| crystal | symmetry | system | experiment | method | remark | result |
|---|---|---|---|---|---|---|
| FeAs2O | Pmc21 | - | - | hybrid DFT (HSE06) | - | theoretical widest gap near the Fermi level 1.518 eV; theoretical gap between filled and empty levels 1.518 eV; largest spin moment on one atom 3.323 μB |
| cadmium mercury selenide Cd6HgSe7 | R3m | - | - | HSE12s+SOC | - | theoretical widest gap near the Fermi level 0.983 eV; theoretical gap between filled and empty levels 0.983 eV |
| Y4AlSiNO8 | P21/c | - | band gap 4.56 eV (powder, 295 K, diffuse reflectance) | DFT (r2SCAN) | - | theoretical widest gap near the Fermi level 4.335 eV; theoretical gap between filled and empty levels 4.335 eV |
| zirconium iodide ZrI2 | - | V_Zr[0] in a sheet, 36-atom cell | - | hybrid DFT (HSE06) | doubtful: a hybrid seldom loses a moment, so this one has probably kept a false state from its start | theoretical widest gap near the Fermi level 0.710 eV; theoretical gap between filled and empty levels 0.710 eV; net spin moment of the cell 0.000 μB; largest spin moment on one atom 0.000 μB |
| MgAl4O7 | C2/c | neutral Mg vacancy, 48-atom cell | - | hybrid DFT (HSE06) | - | theoretical widest gap near the Fermi level 4.068 eV; theoretical gap between filled and empty levels 1.524 eV; net spin moment of the cell 2 μB; largest spin moment on one atom 0.739 μB |
| ceria (CeO2) | Fm-3m | - | band gap 3.2 eV (approximate value) | AK13 | - | theoretical widest gap near the Fermi level 2.101 eV; theoretical gap between filled and empty levels 2.101 eV |
| ZnGaAlSe3Te | P1 | Al_Zn[0], 35-atom cell | - | hybrid DFT (HSE06) | - | theoretical widest gap near the Fermi level 2.431 eV; theoretical gap between filled and empty levels 0.000 eV |
| HfTiSnS6 | - | neutral Ti-on-Hf antisite in a sheet, 36-atom cell | - | DFT (PBEsol) | - | theoretical widest gap near the Fermi level 0.427 eV; theoretical gap between filled and empty levels 0.427 eV |
| Cu2HfSe2Te | P-1 | As_Se (next to 3 Cu and 1 Hf), 1 in 8 | - | hybrid DFT (HSE06) | - | theoretical widest gap near the Fermi level 0.585 eV; theoretical gap between filled and empty levels 0.000 eV |
| yttrium scandium oxide Y3ScO6 | R-3 | vanadium incorporated on the yttrium sublattice, 1 in 12 | - | hybrid DFT (HSE06) | - | theoretical widest gap near the Fermi level 3.668 eV; theoretical gap between filled and empty levels 3.668 eV; net spin moment of the cell 2 μB; largest spin moment on one atom 1.689 μB |
| rubidium sodium copper phosphide RbNa2Cu3P2 | R-3m | - | - | hybrid DFT (HSE06) | - | theoretical widest gap near the Fermi level 1.319 eV; theoretical gap between filled and empty levels 1.319 eV |
| Hf5S5Se3Te2 | Cm | Se_Te[0] (site 1 of 2), 30-atom cell | - | r2SCAN+D3(BJ) | - | theoretical widest gap near the Fermi level 0.483 eV; theoretical gap between filled and empty levels 0.483 eV |
| potassium cobalt tin oxide K2CoSnO4 | I-4 | - | - | hybrid DFT (HSE06) | - | theoretical widest gap near the Fermi level 2.386 eV; theoretical gap between filled and empty levels 2.386 eV; largest spin moment on one atom 2.665 μB |
| scheelite-type ScVO4 | I41/a | Se substituting for V, 1 in 8 | undoped ScVO4 (I41/amd): optical gap 3.49 eV (77 K, lowest band of the luminescence excitation spectrum) | hybrid DFT (HSE06) | doubtful | theoretical widest gap near the Fermi level 1.870 eV |
| Be2Zn3SSe4 | Cm | - | - | GW (G0W0@PBE) | - | theoretical widest gap near the Fermi level 3.406 eV; theoretical gap between filled and empty levels 3.406 eV |
| orthorhombic ZnGeN2 | - | - | band gap 3.3 eV (orthorhombic) | GW (G0W0@r2SCAN) | - | theoretical widest gap near the Fermi level 3.275 eV; theoretical gap between filled and empty levels 3.275 eV |
| titanium manganese oxide TiMnO4 | P21/c | Ti_Mn[0], 36-atom cell | - | GW (G0W0@r2SCAN) | - | theoretical widest gap near the Fermi level 2.095 eV; theoretical gap between filled and empty levels 2.095 eV |
| Mg2Zn4SeTe5 | P3m1 | - | - | r2SCAN+D3(BJ)-ATM | - | theoretical widest gap near the Fermi level 1.366 eV; theoretical gap between filled and empty levels 1.366 eV |
| YInO3 | Pnma | Ga substituting for In, 25% Ga | undoped YInO3 (P63cm): band gap 3.8 eV (powder, diffuse reflectance edge) | DFT (PBEsol) | - | theoretical widest gap near the Fermi level 2.889 eV; theoretical gap between filled and empty levels 2.889 eV |
| K2TeI4 | I4/mmm | Br_I, 1 in 16 | - | vdW-DF2 | - | theoretical widest gap near the Fermi level 0.949 eV; theoretical gap between filled and empty levels 0.949 eV |
| Ag3PS4 | Pmn21 | I_S (site 2 of 3), 1 in 16 | undoped Ag3PS4 (Pmn21): band gap 2.43 eV (powder, diffuse reflectance) | DFT (LDA) | doubtful | theoretical widest gap near the Fermi level 0.325 eV |
| potassium scandium indium bromide KScIn2Br6 | R3 | Pb_In (site 2 of 2), 1 in 6 | - | RS-DDH | - | theoretical widest gap near the Fermi level 2.807 eV; theoretical gap between filled and empty levels 1.226 eV; net spin moment of the cell 1 μB; largest spin moment on one atom 0.745 μB |
| titanium palladium gallium antimonide Ti2Pd2GaSb | I-42d | - | - | BEEF-vdW | - | theoretical widest gap near the Fermi level 0.515 eV; theoretical gap between filled and empty levels 0.515 eV |
| cadmium tin oxide CdSnO3 | Pnma | Se_O (3-fold site), 4.17% Se | undoped CdSnO3 (Pnma): optical gap 3.0 eV (at an unstated temperature) | PBE0 | - | theoretical widest gap near the Fermi level 2.338 eV; theoretical gap between filled and empty levels 2.338 eV |
| Al2S2ClBr | Cm | Te substituting for S (site 2 of 2), 1 in 12 | - | HSE06+D3(BJ) | - | theoretical widest gap near the Fermi level 4.221 eV; theoretical gap between filled and empty levels 4.221 eV |
| calcium ruthenium oxide CaRuO4 | I41/amd | - | - | HSEsol | - | theoretical widest gap near the Fermi level 2.354 eV; theoretical gap between filled and empty levels 2.354 eV; largest spin moment on one atom 0.911 μB |
| ZnAl2Se4 | P-42m | - | ZnAl2Se4 (I-4): band gap 3.52 eV (13 K, optical energy gap) | r2SCAN+D4 | - | theoretical widest gap near the Fermi level 2.657 eV; theoretical gap between filled and empty levels 2.657 eV |
| GeBi4STe6 | P-3m1 | Cl_Te (site 3 of 3), 1 in 18 | - | optPBE-vdW | - | theoretical widest gap near the Fermi level 0.458 eV; theoretical gap between filled and empty levels 0.000 eV |
| B3 BeSe | - | Si_Se, 1 in 27 | undoped BeSe (F-43m): band gap 4.2 eV | DFT (r2SCAN) | - | theoretical widest gap near the Fermi level 1.656 eV; theoretical gap between filled and empty levels 0.000 eV |
| BaAg2SiSTe3 | P1 | P_S, 1 in 4 | - | hybrid DFT (HSE06) | - | theoretical widest gap near the Fermi level 0.837 eV; theoretical gap between filled and empty levels 0.000 eV |
| In8Te2Se3S3 | Pm | V_S[0] (site 2 of 3), 32-atom cell | - | DD-r2SCANH | - | theoretical widest gap near the Fermi level 1.050 eV; theoretical gap between filled and empty levels 1.050 eV |
| WMoSe2Te2 | - | W_Mo[0] in a sheet, 36-atom cell | - | HISS | - | theoretical widest gap near the Fermi level 1.697 eV; theoretical gap between filled and empty levels 1.697 eV |